optB88-vdW run on Zr2HfGa5 [I4mm] (remark: doubtful: it includes the strain energy of another functional's geometry) finished: heat of formation = -0.4 eV/atom
PET-OMAD-S (machine-learned potential) run on Al2Ga2SnSb2Te [C2] finished: speed of sound (shear waves, polycrystal) = 2.254 km s⁻¹, Debye temperature (elastic) = 242.4 K
r²SCAN run on NiSb2 [Pnnm] (remark: doubtful: two programs disagree under PBEsol) finished: orientation-averaged ρλ product = 14.70 10⁻¹⁶ Ω m²
PBEsol run on β′-MoO3 [P21/c], shear strain of +6.75% between the [010] and [001] directions finished: calculated minimum direct band gap = 1.486 eV [lab value: MoO3 (orthorhombic alpha-MoO3, Pnma): smallest direct gap 3.2 eV (nanostructure, diffuse reflectance spectroscopy)]
PBEsol run on stannite Cu2HgSiTe4 [I-42m], +1% biaxial strain in the (110) plane finished: strain energy = 1.587 meV/atom, average in-plane normal stress (+ tensile, − compressive) = 0.940 GPa
PBEsol run on ordered Cs0.5Rb0.5AgSe [P4mm], in the CsRbNa2Se2 lattice (remark: doubtful) finished: mean electronic dielectric constant ε_∞ = 6.687, zero-frequency electronic refractive index (directional average) = 2.586
PBEsol run on ordered AgIn0.5Ga0.5Se2 [I-42m] finished: bulk modulus B = 57 GPa
PBEsol+DMFT run on Mg3NiO4 [Pm-3m] finished: largest screened d-shell local moment in the paramagnetic phase = 1.874 μ_B, maximum short-time (τ = 0) d-shell moment = 1.906 μ_B
PET-OMAD-S (machine-learned potential) run on Mg2FeH6 [Fm-3m] finished: Hill shear modulus = 62.41 GPa, VRH-averaged elastic modulus E = 147.6 GPa, C11 = 172.0 GPa, C12 = 30.18 GPa, C44 = 57.31 GPa, ν_H = 0.182
revTPSS run on Hf3Mo2Pd [P4/mmm] finished: density of states within about 0.2 eV of the Fermi energy = 0.955 states/eV per atom
r²SCAN run on Sc6In2CN [Fm-3m] finished: calculated band gap = 0.0 eV
HSE06 run on La2Ni3Ge [P-6m2], (0001) biaxial strain, ε = -0.5% (remark: without LO-TO splitting) finished: highest phonon wavenumber at q = 0 (without LO–TO splitting) = 234 cm-1
PBEsol run on chalcopyrite BeSiN2, (100) biaxial strain, ε = -1.5% finished: strain energy = 5.223 meV/atom, average in-plane normal stress (+ tensile, − compressive) = -6.566 GPa
PET-MAD-S 1.6 (machine-learned potential) run on ordered CuBS0.5Te1.5 [C2] finished: Hill shear modulus = 44.12 GPa, VRH-averaged elastic modulus E = 112.1 GPa, max. Γ phonon freq. (computed cell) = 564.3 cm-1, ν_H = 0.270, polycrystalline longitudinal sound velocity = 4.844 km s⁻¹, speed of sound (shear waves, polycrystal) = 2.719 km s⁻¹
WC run on ordered Cd0.25Hg0.75Se0.5S0.25Te0.25 [Cm] finished: heat of formation = -0.3 eV/atom
optB88-vdW run on SrCuAg [P-6m2] finished: calculated band gap = 0.0 eV
PBEsol+U run on KScTi2O6 [Imm2], on the lattice of KScHf2O6 finished: calculated minimum direct band gap = 2.502 eV
PET-MAD-S 1.6 (machine-learned potential) run on Sc5Y3N8 [P4mm] finished: C44 = 141.1 GPa, ν_H = 0.167, polycrystalline longitudinal sound velocity = 8.419 km s⁻¹, speed of sound (shear waves, polycrystal) = 5.325 km s⁻¹, Debye temperature (elastic) = 748.0 K
PET-OMAD-S+D3(BJ) (machine-learned potential) run on Sc2InYN4 [C2/m] finished: softest optical mode frequency at q = 0 (negative if unstable) = 127.4 cm-1, average lattice thermal conductivity at 300 K = 10.28 W/(m·K), direction-averaged lattice contribution to the thermal conductivity at 300 K with every element isotopically pure = 10.28 W/(m·K)
r2SCAN+rVV10 run on H4SnNCl3 [R3] finished: calculated band gap = 2.4 eV
SevenNet-0 (machine-learned potential) run on Co6Zn3Si2Ge [Cmmm], under biaxial strain of +2% in the (001) plane, other dimensions fixed finished: softest optical mode frequency at q = 0 (negative if unstable) = 70.56 cm-1
r²SCAN run on ordered In0.8Al0.2As0.6Sb0.4 [Imm2] (remark: without LO-TO splitting) finished: highest phonon wavenumber at q = 0 (without LO–TO splitting) = 327 cm-1
GLLB-SC run on MgHgS2 [R3m] finished: average electron effective mass = 0.16 m₀
PBEsol run on ZnReO3 [R-3] finished: heat of formation = -1.4 eV/atom
HSE06 run on Cu2ZnSnSe4 [I-42m], -2.4% uniaxial deformation along [110] finished: calculated minimum direct band gap = 0.676 eV, strain energy = 3.555 meV/atom, uniaxial tensile stress (negative in compression) = -1.982 GPa [lab value: unstrained Cu2ZnSnSe4 (tetragonal (kesterite or stannite), I-4): band gap 0.93 eV (300 K, spectroscopic ellipsometry)]
HSE06 run on Tl6WO12 [R-3] finished: V/N = 13 Å³/atom
LDA run on YCoF6 [R-3], in the InCoF6 lattice finished: magnetic moment = 0.5 Bohr magnetons per atom
PET-OMat-S (machine-learned potential) run on GaAlNAs [P2221] finished: softest optical mode frequency at q = 0 (negative if unstable) = 96.64 cm-1
PBEsol run on ZrTiC [C2/m] finished: electron-phonon resistivity at 300 K = 29 micro-ohm cm
DD-RSH-CAM+SOC run on ordered Ca2NCl0.5I0.5 [R-3m], under biaxial strain of +2.4% in the (11-20) plane, other dimensions fixed finished: calculated minimum direct band gap = 3.513 eV
PBEsol run on Mg3ZnO4 [Pmm2], at 8 GPa (remark: without LO-TO splitting) finished: highest phonon wavenumber at q = 0 (without LO–TO splitting) = 585 cm-1
MVS run on RbLiZnTe2 [P3m1] finished: m_h* (harmonic average over directions) = 0.611 m₀